MoSeTe (P63mc, no. 186) was studied in LDA, where its bulk modulus equals 50 GPa.
The (11-20) surface plane of ScKO2 (R-3m, no. 166) (6.4 Å film) was studied in PBEsol, where its mean distance to the nearest neighbour equals 2.173 Å, its distance between the film's outermost nuclei equals 5.609 Å and its shortest distance between two atoms equals 1.958 Å.
An atomically thin sheet of Bi4Sb2Te9 was studied in r2SCAN, where its hole mass (harmonic mean over directions) equals 0.489 m_e.
Within PBE, neutral antisite Hf on the Ti sublattice (HfTi) in TiHfSr2O6 (I4/m, no. 87) (40-atom cell) is found to have a mean outward shift of the defect site's first shell of neighbours of 0.070 Å and a largest shift of a host atom of 0.131 Å.
Within r2SCAN+rVV10, Al8CuCoRu2 (P4/mmm, no. 123) is found to have a density of states within about 0.4 eV of the Fermi level of 0.331 states/eV per atom.
Within PBE, Ta6CN5 (Amm2, no. 38) is found to have a density of states within about 0.4 eV of the Fermi level of 0.131 states/eV per atom, a shear modulus (Hill average) of 180.1 GPa and a Young's modulus (Hill average) of 450.1 GPa.
A substitutional Ge impurity at the Si site (GeSi) in fluorite-type CoSi2 (1 in 16) was studied in PBE, where its density of states within about 0.4 eV of the Fermi level equals 0.371 states/eV per atom.
Within PBEsol, a neutral N interstitial (N_i) in ordered Sc0.75In0.25N (Cmmm, no. 65) (32-atom cell) is found to have a net spin moment of the cell of 1 μB and a largest spin moment on one atom of 0.224 μB.
TaVC2 (P4/mmm) was studied in PBEsol, where its lattice constant a equals 3.052 Å, its lattice constant c equals 4.304 Å, its density equals 10.60 g/cm³, its mean distance to the nearest neighbour equals 2.152 Å and its shortest distance between two atoms equals 2.152 Å.
Within HSE06+D3(BJ), Al2Ga3As4Sb (Cm, no. 8) is found to have a computed widest gap near the Fermi level of 0.494 eV and a computed gap between filled and empty levels of 0.494 eV.
Within PET-OMat-S (machine-learned potential), the (11-20) surface plane of InCuSe2 (R3m, no. 160) (6.1 Å film) is found to have a surface energy of 0.30 J/m2.
Within PBEsol, the (11-20) surface of Al2BAs3 (P3m1) (5.7 Å film) is found to have a mean distance to the nearest neighbour of 2.212 Å, a distance between the film's outermost nuclei of 4.620 Å and a shortest distance between two atoms of 1.801 Å.
Within RPBE, the (11-20) surface of Ge5Si (P3m1) (6.1 Å film, hydrogen-capped) (remark: doubtful: it includes the strain energy of another functional's geometry) is found to have a surface energy relative to the bulk and H2 molecules of 0.295 J/m².
Within MS2, 4H-Cu (P63/mmc, no. 194) is found to have a density of states within about 0.2 eV of the Fermi level of 0.311 states/eV per atom and a mean Fermi velocity of 10.24 10⁵ m/s.
Within HSE06, a sheet of GeSb2Se4 (R3m) (1 layer) is found to have a computed smallest direct gap of 0.628 eV.
A substitutional Sc impurity at the Zr site (ScZr) (site 2 of 2) in ordered Hf0.25Zr0.75O2 (Pmm2, no. 25) (1 in 6) was studied in PBE, where its computed widest gap near the Fermi level equals 4.129 eV and its computed gap between filled and empty levels equals 0.000 eV.
Within PBEsol, Pt2CoRh (C2/m, no. 12) is found to have a volume of 13.7 Å³/atom.
Within PW91, a substitutional Ga impurity at the Zn site (GaZn) (site 3 of 3) in ordered Mg0.5Zn0.5O (P3m1, no. 156) (16.7% Ga) (remark: doubtful) is found to have a net spin moment of the cell of 0.222 μB and a largest spin moment on one atom of 0.044 μB.
The (001) surface plane of Ta3N5 (Cmcm, no. 63) (15.4 Å film) was studied in PBEsol, where its electron affinity equals 3.60 eV.
In experiments on BeO (P42/mnm), the volume is 6.97 Å³/atom (diffraction). β-BeO was studied in PBEsol, where its volume equals 7.2 Å³/atom.
Bi2InSbTe6 (Pm) was studied in PET-OMAD-S+D3(BJ) (machine-learned potential) (remark: without LO-TO splitting), where its top optical phonon equals 156 cm-1.
An atomically thin sheet of ZnMg2Cl6 (C2/m, no. 12) (2 layers) was studied in HSE06@PBE, where its ionization energy equals 8.98 eV.
In experiments on the (110) surface of Pd (Fm-3m), the work function is 5.07 eV (single crystal, (110) face, recommended from several methods). Within AM05, the (110) surface plane of fcc Pd (12.5 Å film) (remark: doubtful: the run may have ended in a false, metastable or unconverged electronic or spin state) is found to have a work function of 4.92 eV.
Within MACE-MPA-0 (machine-learned potential), the (110) surface plane of NiMoSi (F-43m, no. 216) (9.9 Å film) is found to have a surface energy of 1.84 J/m2.
Ir3Te5Se (Cm) was studied in PET-OMat-S (machine-learned potential), where its volume equals 23.9 Å³/atom.
Cu substituting for Zn in ilmenite-type ZnSnO3 (R-3) (1 in 8) was studied in MACE-MPA-0 (machine-learned potential), where its substitution energy equals 2.33 eV.
Within optB88-vdW, neutral antisite S on the Pt sublattice (SPt) (site 1 of 3) in Pt3SSe5 (P3m1, no. 156) (36-atom cell, from the pure elements) (remark: doubtful: it includes the strain energy of another functional's geometry) is found to have a defect formation energy of 1.94 eV.
Within HSE06, a (11-20) film of ZnSe (about 8 Å thick, with S for the outermost Se) is found to have a computed smallest direct gap of 3.222 eV.
The (11-20) surface plane of GeSi2C2Sn (P3m1, no. 156) (7.0 Å film) was studied in PBEsol, where its work function equals 4.75 eV.
PbSnTa6 (Pm-3, no. 200) was studied in PET-OMat-S (machine-learned potential), where its volume equals 19.1 Å³/atom.
Within PBEsol, the (100) surface plane of LaTeF (P4/nmm, no. 129) (10.6 Å film) is found to have a computed band gap of 1.17 eV.
fcc Au was studied in r2SCAN+D3(BJ), where its density of states within about 0.2 eV of the Fermi level equals 0.266 states/eV per atom and its mean Fermi velocity equals 14.39 10⁵ m/s.